{"formula": "AlN: AlN with 1 C added, and 1 Al and 2 N removed, in charge state +1, structure 9de0c1", "xc": "Our DFT code (PBEsol)", "energy from the start [eV]": -4.08}
{"formula": "MoS₂:Nb ([Nb] = 10^20.7 cm⁻³, growth temperature 700 °C, anion share 0.6)", "xc": "VASP (PBEsol with hybrid band edges)", "log10 of the holes per cm³": 20.70, "acceptor level [eV]": 0.177, "log10 of the solubility per cm³": 20.24, "supersaturation [eV]": 0.440}
{"formula": "C₂Li", "sg": "P6/mmm, #191", "xc": "PBE", "magnetic moment [μB per atom]": 0.00}
{"formula": "Al2SnO4", "sg": "R3", "xc": "HSE06", "magnetic moment [μB per atom]": 0.00}
{"formula": "NdNi2As2", "sg": "P4/nmm", "xc": "r2SCAN", "volume [Å³ per atom]": 16.5, "measured": "volume = 16.15 Å³/atom (diffraction)"}
{"formula": "CaTbAl6", "sg": "P-6m2", "xc": "r2SCAN", "density [g/cm³]": 3.72, "states at Fermi level [per eV per atom]": 0.375}
{"formula": "NaZn(CO₃)(OH)", "sg": "Pc, #7", "xc": "r2SCAN", "volume [Å³ per atom]": 10.5}
{"formula": "2H-AlAuO₂", "sg": "P6₃/mmc, #194", "xc": "r2SCAN+rVV10", "formation energy [eV per atom]": -2.12}
{"formula": "cubic AuBiCa (110) surface", "xc": "r2SCAN+rVV10", "surface energy [J/m²]": 0.86}
{"formula": "ZrSiS", "sg": "P4/nmm", "xc": "r2SCAN+rVV10", "density [g/cm³]": 4.94, "energy above competing phases [meV/atom]": -118, "cohesive energy [eV/atom]": 6.02, "states at Fermi level [per eV per atom]": 0.12, "measured": "density = 4.91 g/cm³ (tetragonal, directly measured density)"}
{"formula": "GeNbSb", "sg": "P4/nmm, #129", "xc": "r2SCAN", "density [g/cm³]": 8.31, "energy above competing phases [meV/atom]": -47, "cohesive energy [eV/atom]": 4.66, "states at Fermi level [per eV per atom]": 0.23}
{"formula": "cubic perovskite RbMgF3", "sg": "Pm-3m", "xc": "an estimate of Eu²⁺'s light (r2SCAN+U ΔSCF and a learned potential's force constants, scaled to measurement)", "estimated energy of Eu²⁺'s 5d-4f emission [eV]": 3.74}
{"formula": "B₄LaRu₄ (100) surface", "sg": "P4₂/n, #86", "xc": "PBE", "surface energy [J/m²]": 2.16}
{"formula": "Ba₃Nd₈O₂₀PbPd₄", "sg": "Pc, #7", "xc": "r2SCAN", "remark": "4f moments left out", "magnetic moment [μB per atom]": 0.00}
{"formula": "ordered Hg₀.₄Cd₀.₆Cl₂ (0001) surface", "sg": "R-3m, #166", "case": "another cut", "xc": "r2SCAN+rVV10", "surface energy [J/m²]": 0.11}
{"formula": "MgO", "sg": "P63/mmc", "xc": "r2SCAN", "calculated band gap [eV]": 5.39, "measured": "MgO (phase not stated): band gap = 7.8 eV (bulk value, approximate)"}